Crystal & Symmetry & Case & Theory & Remark & Result & lab value \\
\hline
LaRhGe3 & I4mm & (100) surface, 6.7 Å film & PBE & - & density of states within about 0.2 eV of the Fermi energy 0.374 states/eV per atom & - \\
IrPtSi2 & P21/m, no. 11 & - & PW91 & - & density of states within about 0.2 eV of the Fermi energy 0.142 states/eV per atom & - \\
MnP-type NiSi & Pnma & (100) surface, 10.2 Å film & r²SCAN+rVV10 & - & density of states within about 0.2 eV of the Fermi energy 0.385 states/eV per atom & - \\
TiSiGe & F222, no. 22 & - & PBE & - & density of states within about 0.2 eV of the Fermi energy 0.364 states/eV per atom & - \\
CrB-type SrSi & - & (001) slab, slab thickness = 10.1 Å & r²SCAN+rVV10 & doubtful & density of states within about 0.2 eV of the Fermi energy 0.287 states/eV per atom & - \\
InSbTe3 & R3m, no. 160 & free-standing 2D crystal, N = 2 layers & PBEsol+D3(BJ) & doubtful & density of states within about 0.2 eV of the Fermi energy 0.129 states/eV per atom & - \\
MoP4 & C2/c, no. 15 & (001) slab, slab thickness = 10.8 Å & LDA & - & density of states within about 0.2 eV of the Fermi energy 0.303 states/eV per atom & - \\
TiCrH & Amm2, no. 38 & (010) slab, slab thickness = 4.8 Å & PBE & doubtful & density of states within about 0.2 eV of the Fermi energy 0.918 states/eV per atom & - \\
LuNi2B2C & I4/mmm & (100) surface, 6.8 Å film & WC & - & density of states within about 0.2 eV of the Fermi energy 0.467 states/eV per atom & - \\
Zr2CN & C2/m, no. 12 & (010) slab, slab thickness = 4.9 Å & PBE & - & density of states within about 0.2 eV of the Fermi energy 0.417 states/eV per atom & - \\
NiIn2 & I4/mcm, no. 140 & (101) slab, slab thickness = 6.3 Å & r²SCAN & doubtful & density of states within about 0.2 eV of the Fermi energy 0.588 states/eV per atom & - \\
Al & - & film, in (0001) orientation,, thickness of about 12 Å, with substitution of the outermost Al by Cu & PBE & doubtful & density of states within about 0.2 eV of the Fermi energy 0.329 states/eV per atom & - \\
CrO2 & - & film, in (001) orientation,, with a thickness of about 7 Å & WC & - & density of states within about 0.2 eV of the Fermi energy 0.159 states/eV per atom; DOS spin polarization near EF 90.07 %; largest local spin magnetic moment μ_spin 1.970 μB & - \\
TiSi & Fm-3m, no. 225 & (110) slab, slab thickness = 10.7 Å & rev-vdW-DF2 & - & density of states within about 0.2 eV of the Fermi energy 0.795 states/eV per atom & - \\
MoNi & - & film, in (110) orientation,, parent-cubic {100} orientation, thickness of about 11 Å, with replacement of the outermost nickel by cobalt & PBE & - & density of states within about 0.2 eV of the Fermi energy 0.887 states/eV per atom & - \\
rock salt TiN & Fm-3m, no. 225 & - & LDA & - & density of states within about 0.2 eV of the Fermi energy 0.393 states/eV per atom; mean magnitude of the group velocity on the Fermi surface 7.463 10⁵ m/s & - \\
tetragonal LaC2 & I4/mmm & (001) surface, 16.3 Å film & WC & - & density of states within about 0.2 eV of the Fermi energy 0.378 states/eV per atom & - \\
RuGe2 & - & (111) film, about 14 Å thick, with Ag for the outermost Ge & PBE & - & density of states within about 0.2 eV of the Fermi energy 0.455 states/eV per atom & - \\
TiTa2N3 & I4/mmm & (001) surface, 6.5 Å film & r²SCAN & - & density of states within about 0.2 eV of the Fermi energy 0.600 states/eV per atom & - \\
Hf & - & film, in (11-20) orientation,, thickness of about 10 Å, with substitution of the outermost Hf by Sc & PBEsol & - & density of states within about 0.2 eV of the Fermi energy 0.881 states/eV per atom & - \\
ordered Hf0.5Zr0.5 & - & film, in (11-20) orientation,, thickness of about 10 Å, with substitution of the outermost Hf by Mg & PBE & - & density of states within about 0.2 eV of the Fermi energy 1.091 states/eV per atom & - \\
Ti2CrSi6 & C222, no. 21 & (001) slab, slab thickness = 12.9 Å & PBE & doubtful & density of states within about 0.2 eV of the Fermi energy 0.674 states/eV per atom & - \\
FeCoNi2B2 & Fmm2 & (110) surface, 7.3 Å film & LDA & - & density of states within about 0.2 eV of the Fermi energy 0.999 states/eV per atom; DOS spin polarization near EF -45.16 %; largest local spin magnetic moment μ_spin 2.512 μB & - \\
NiCu5 & C2/m & (010) surface, 7.5 Å film & PBE & - & density of states within about 0.2 eV of the Fermi energy 0.463 states/eV per atom & - \\
AlB2-type CrB2 & - & - & r²SCAN & - & density of states within about 0.2 eV of the Fermi energy 0.412 states/eV per atom; mean magnitude of the group velocity on the Fermi surface 3.643 10⁵ m/s; DOS spin polarization near EF 58.99 %; largest local spin magnetic moment μ_spin 2.017 μB & ordered moment = 0.5 μB (for Cr, in a cycloidal order, by neutron scattering, on a very thin sample) \\
ZrSe3 & P21/m, no. 11 & free-standing 2D crystal, N = 2 layers & PBE+D3(BJ) & doubtful & density of states within about 0.2 eV of the Fermi energy 0.082 states/eV per atom & - \\
Hf2TiCN2 & I4/mmm, no. 139 & (001) slab, slab thickness = 13.7 Å & LDA & - & density of states within about 0.2 eV of the Fermi energy 0.292 states/eV per atom & - \\
Co2Al5 & C2/m, no. 12 & (100) slab, slab thickness = 4.2 Å & optB88-vdW & - & density of states within about 0.2 eV of the Fermi energy 0.711 states/eV per atom & - \\
WMoSi4 & Cmme & (110) surface, 7.9 Å film & PW91 & - & density of states within about 0.2 eV of the Fermi energy 0.455 states/eV per atom & - \\
β-Sn & I41/amd & (101) surface, 22.7 Å film & LDA & - & density of states within about 0.2 eV of the Fermi energy 0.481 states/eV per atom & - \\
Ni & Fm-3m & - & PBEsol & - & density of states within about 0.2 eV of the Fermi energy 1.648 states/eV per atom; mean magnitude of the group velocity on the Fermi surface 2.845 10⁵ m/s; DOS spin polarization near EF -79.27 %; largest local spin magnetic moment μ_spin 0.616 μB & ordered moment = 0.6 μB (for Ni, reduced to saturation at 0 K) \\
NbMo2 & Fmmm, no. 69 & (100) slab, slab thickness = 6.4 Å & WC & - & density of states within about 0.2 eV of the Fermi energy 1.408 states/eV per atom & - \\